DFT results

Within PBE0@PBE, a neutral vacant Se site (VSe) (site 2 of 4) in a sheet of GeSb2Se4 (periodic cell with 28 atoms) is found to have a calculated largest energy gap near the Fermi level of 1.014 eV and a calculated occupied-unoccupied gap of 1.014 eV. Experimentally, CuAl (C2/m) has a volume of 14.03 Å³/atom (diffraction). Within DFT (PBE), CuAl [P4/mmm] is found to have a volume of 13.6 Å^3/atom. Mn2Co2Al3In [Fmmm] was studied in DFT (PBE), where its crystallographic density D_x equals 6.652 g/cm^3, its mean nearest-neighbour (NN) spacing equals 2.574 Å, its a equals 5.881 Å, its unit-cell parameter b equals 8.452 Å, its c equals 8.508 Å and its average nearest-neighbor distance around Al (CN = 8) equals 2.580 Å. Within DFT (PBE), a Cr substitutional on Mo (CrMo) in HfZrMo4 [F-43m] (25% Cr-doped) is found to have an electronic DOS in a window of about ±0.4 eV centered on the Fermi energy of 0.693 states/eV per atom. Within MACE-MPA-0 (machine-learned potential), the Ni2TlSe2 (100) surface [I4/mmm] (7.6 Å slab) is found to have an E_surf of 0.21 J/m2. the Ni2InSb (100) surface [Pmn21] (5.7 Å slab) was studied in DFT (PBEsol), where its E_surf equals 1.29 J/m2. Within SevenNet-0 (machine-learned potential), the Hf4CN (100) surface [Cmmm] (15.2 Å slab) is found to have an E_surf of 1.90 J/m2. Within PBE0@PBE, a neutral vacant O site (VO) (next to 1 H) in KH2PO3S [Cm] (periodic cell with 32 atoms) is found to have a calculated largest energy gap near the Fermi level of 6.736 eV and a calculated occupied-unoccupied gap of 6.736 eV. Within DFT (PBE), TaZrN [P4/nmm] is found to have an electronic DOS in a window of about ±0.2 eV centered on the Fermi energy of 0.663 states/eV per atom. Within DFT (PBEsol), a (001) thin film of WGeSi (approximately 12 Å in thickness, {101}-oriented in the parent tetragonal frame, palladium in place of the outermost germanium) is found to have a mean nearest-neighbour (NN) spacing of 2.583 Å, a thickness t measured between outermost atomic centres of 11.10 Å and a first-neighbor distance from a substitutional site to the film's host atoms of 2.638 Å. When Si3N4 (P63/m) is measured, the formation enthalpy is -828 kJ/mol (powder, 298.15 K, fluorine combustion calorimetry). beta-Si3N4 was studied in PBEsol+D3(BJ) (remark: doubtful: it includes the strain energy of another functional's geometry), where its formation energy per atom equals -1.43 eV per atom. Within DFT (PBEsol), PtCu2 [P21/m] is found to have an electronic DOS in a window of about ±0.2 eV centered on the Fermi energy of 0.455 states/eV per atom. Within DFT (LDA), a neutral Cd-on-Zn antisite in Cd3ZnS4 [P1] (32-atom cell) is found to have an average outward movement of the atoms coordinating the defect site of 0.165 Å and a largest atomic shift in the host crystal of 0.175 Å. Within DFT (PBE), the In2NP (11-20) surface [P3m1] (7.8 Å slab) is found to have a calculated E_g (direct) of 0.686 eV. The (11-20) surface of Li4SSe [R-3m] (8.3 Å film) was studied in DFT (PBE), where its mean nearest-neighbour (NN) spacing equals 2.443 Å, its distance between the top and bottom atomic planes of the slab equals 6.389 Å and its closest atom–atom distance equals 2.381 Å. In2GaAlN4 [P3m1] was studied in DFT (PBEsol), where its calculated largest energy gap near the Fermi level equals 0.608 eV and its calculated occupied-unoccupied gap equals 0.608 eV. the wurtzite CuCl (11-20) surface [P63mc] (7.6 Å slab) was studied in PBE+D3(BJ), where its electron affinity equals 3.64 eV. the IrPtGeSi (010) surface [Pmc21] (12.2 Å slab) was studied in DFT (PBEsol), where its E_vac − E_F equals 4.92 eV. Within DFT (PBEsol), a neutral Ga antisite on the P site (GaP) (site 1 of 2) in Ga4P3As [Amm2] (vs. pure elements, 32 atoms/cell) (remark: doubtful: it includes the strain energy of another functional's geometry) is found to have a defect formation energy of 2.25 eV. the α-quartz GeO2 (0001) surface [P3121] (11.6 Å slab) was studied in PET-OMAD-S (machine-learned potential), where its E_surf equals 0.58 J/m2. Within DFT (PBEsol), the zincblende CdSe (110) surface [F-43m] (12.9 Å slab) is found to have an E_surf of 0.34 J/m2. Within PET-MAD-S 1.6 (machine-learned potential), the CsKF2 (110) surface [P4/mmm] (11.7 Å slab) is found to have an E_surf of 0.09 J/m2. Within PET-OMat-S (machine-learned potential), the MnCo3 (110) surface [Pmmm] (4.0 Å slab) (remark: doubtful: the cells may differ in a second way, such as a distortion that only some of them made, so their differences needn't come from the stated change) is found to have an E_surf of 2.14 J/m2. Within DFT (PBE), an As substitutional on S (AsS) in a sheet of TiS2 (sublattice concentration 1/24) is found to have an a of 3.406 Å, a thickness t measured between outermost atomic centres of 3.100 Å, an avg. dopant–NN distance (3 neighbors) of 2.619 Å and a ΔA_atom/A_atom of -0.372 %.